crystal  symmetry  case  method  result  lab value
Mn2PBr  P3m1, no. 156  -  DFT (LDA)  mean Fermi velocity 1.733 10⁵ m/s; largest spin moment on one atom 3.583 μB  -
zinc germanide Zn3Ge2  P4/mbm, no. 127  at 12 GPa  DFT (PBE)  density of states within about 0.2 eV of the Fermi level 0.343 states/eV per atom  -
Zr3Si5C8  P3m1, no. 156  -1% uniaxial strain along [0001]  DFT (LDA)  mean electron mass 0.91 electron masses  -
TiGeN2O  Cm, no. 8  -  DFT (PBEsol)  hole mass (harmonic mean over directions) 1.584 m_e  -
hafnium titanium aluminum nitride HfTi3AlN3  P-3m1, no. 164  -  DFT (LDA)  volume 11.4 Å³ per atom  -
LuYOsMg intermetallic  F-43m, no. 216  -  WC  density of states within about 0.2 eV of the Fermi level 0.594 states/eV per atom; mean Fermi velocity 4.614 10⁵ m/s  -
lead tin titanium oxide Pb3SnTi2O9  Pmm2, no. 25  -  DFT (PBEsol)  calculated band gap 2.00 eV  -
ordered Cs0.5K0.5Cr2As2  C2/m, no. 12  -  DFT (PBE)  calculated band gap 0.00 eV  -
Co2PCl  P-4m2, no. 115  -  DFT (PBEsol)  net moment 0.47 μB per atom  -
NaCl-type RbBr  -  +2% biaxial strain in the (001) plane  SevenNet-l3i5 (machine-learned potential)  volume 45.1 Å³ per atom  unstrained RbBr (Fm-3m): volume = 40.65 Å³/atom (diffraction)
SiCl3  C2/m, no. 12  +6.75% shear strain between [010] and [100]  r²SCAN+D3(BJ)  lowest optical phonon at the zone centre (negative if imaginary) 28.60 cm⁻¹  -
NiZnSn2 intermetallic  P-3m1, no. 164  -3% biaxial strain in the (0001) plane, other dimensions held  DFT (LDA)  density of states at the Fermi level 0.347 states/eV per atom; mean Fermi velocity 9.568 10⁵ m/s; mean in-plane stress, positive in tension -8.920 GPa  -